DFT results

With DFT-LDA, we obtain for anti-CdCl2-type Y<sub>2</sub>C a magnetic moment of 0.00 μB/atom.

Calculations on orthorhombic SrH<sub>2</sub> with HSE06+D3 yield a unit-cell parameter a of 6.211 Å, a lattice constant b of 3.780 Å and a lattice constant c of 7.160 Å. Experimentally, it has a = 6.361, b = 3.857, c = 7.303 Å (293 K, diffraction, on the paper's own axes).

With PBE+D3, we obtain for CsCl-type TmCd (#221) an effective isotropic shear modulus μ of 30.8 GPa, a Young's modulus (isotropic average) of 80.1 GPa, an aggregate Poisson's ratio of 0.300, a C11 of 86.1 GPa, a C12 of 57.1 GPa and a C13 of 57.1 GPa.

With PBE+D3, we obtain for rock-salt CaSe (Fm-3m) an effective isotropic shear modulus μ of 35.8 GPa, a Young's modulus (isotropic average) of 87.6 GPa, an aggregate Poisson's ratio of 0.223, a C11 of 124 GPa, a C12 of 17.2 GPa and a C13 of 17.2 GPa.

Calculations on orthorhombic Ir<sub>2</sub>S<sub>3</sub> (#60) with rev-vdW-DF2 yield a formation energy of -0.44 eV/atom. As measured, it has a formation enthalpy of -244.5 kJ/mol (298 K).

Calculations on langasite-type Ca<sub>3</sub>Ga<sub>3</sub>TaSi<sub>2</sub>O<sub>14</sub> with B3LYP yield a calculated minimum direct band gap of 6.16 eV.

Calculations on orthorhombic YNiAl<sub>2</sub> (#63) (r2SCAN-optimized structure) with RPA yield an energy of cohesion of 4.42 eV/atom.

With r2SCAN meta-GGA, we obtain for dimorphite (As<sub>4</sub>S<sub>3</sub>) an effective isotropic shear modulus μ of 3.20 GPa, a Young's modulus (isotropic average) of 8.14 GPa, an aggregate Poisson's ratio of 0.270, a C11 of 10.7 GPa, a C12 of 4.2 GPa and a C13 of 4.0 GPa.

Calculations on orthorhombic SiSe<sub>2</sub> (#72) with HSE06+D3 yield an average volume per atom of 26.3 Å3/atom. In experiments on it, the volume is 28.28 Å³/atom (diffraction).

With OFR2, we obtain for olivine-type Tm<sub>2</sub>ZnS<sub>4</sub> a formation energy of -1.83 eV/atom.

With rev-vdW-DF2, we obtain for clathrate-I Ba<sub>4</sub>Cu<sub>3</sub>Ge<sub>20</sub> a v<sub>L</sub> of 4.02 km s⁻¹, a shear sound velocity of 2.13 km s⁻¹ and a Debye temperature of 248 K. In the lab, it shows a Debye temperature of 306 K (clathrate, calorimetric, heat capacity).

Calculations on orthorhombic CaPtO<sub>3</sub> (#63) with HSEsol yield a calculated band gap of 3.18 eV.

Calculations on C15 ZrCr<sub>2</sub> with vdW-DF-cx yield a C33 of 261 GPa, a C44 of 57.2 GPa and a C66 of 57.2 GPa.

With r2SCAN+D4, we obtain for PrRu4P12 (Im-3) an average volume per atom of 15.4 Å3/atom.

With DFT (PBE), we obtain for monoclinic NaVSi<sub>2</sub>O<sub>6</sub> (#15) a C33 of 253 GPa, a C44 of 59.1 GPa and a C66 of 87.6 GPa.

With HSE06, corrected for spin-orbit coupling, we obtain for TlAsSe2 (P21/c, No. 14) (remark: it relaxed far from the starting structure) a formation energy of -0.23 eV/atom.

With revPBE+D3, we obtain for hcp Re (#194) an effective isotropic shear modulus μ of 194 GPa, a Young's modulus (isotropic average) of 500 GPa, an aggregate Poisson's ratio of 0.287, a C11 of 663 GPa, a C12 of 289 GPa and a C13 of 223 GPa. As measured, it has a shear modulus of 179 GPa (hcp, 298 K), a Young's modulus of 480 GPa, a Poisson's ratio of 0.286 (hcp (A3)), a C11 of 618.2 GPa (hexagonal, single crystal, 298 K), a C12 of 275.3 GPa (hexagonal, single crystal, 298 K) and a C13 of 195.9 GPa (hexagonal, single crystal, 293 K, ultrasonic).

With BLYP, we obtain for NiAs-type NiS an average volume per atom of 14.6 Å3/atom. When it is measured, the volume is 13.71 Å³/atom (300 K, diffraction).

With DFT (PBE), we obtain for EuRu4Sb12 (Im-3) a v<sub>L</sub> of 4.33 km s⁻¹, a shear sound velocity of 2.35 km s⁻¹ and a Debye temperature of 267 K. In experiments on EuRu4Sb12 (Im-3), the Debye temperature is 262 K (filled skutterudite, single crystal, calorimetric, with separate Einstein mode).

Calculations on anglesite (PbSO4) (Pnma) with RPBE yield a formation energy of -1.28 eV/atom. Experiment gives PbSO4 (Pnma) a formation enthalpy of -919.94 kJ/mol (anglesite, 298 K).

With DFT (PBEsol), we obtain for Zn2GeO4 (R-3) a formation energy of -1.60 eV/atom.

Calculations on trigonal Zn<sub>3</sub>In<sub>2</sub>S<sub>6</sub> (#156) (geometry optimized at the r²SCAN+rVV10 level) with an optimally tuned hybrid with spin-orbit coupling yield a calculated minimum direct band gap of 1.08 eV. As measured, it has a band gap of 2.8 eV (optical absorption).

With revPBE+D3, we obtain for D022 VAl3 (I4/mmm) a magnetic moment of 0.00 μB/atom.

Calculations on orthorhombic Cu<sub>2</sub>MgSiS<sub>4</sub> (#31) with BLYP yield an average volume per atom of 20.1 Å3/atom. When Cu2MgSiS4 (Pmn21) is measured, the volume is 18.83 Å³/atom (293 K, diffraction).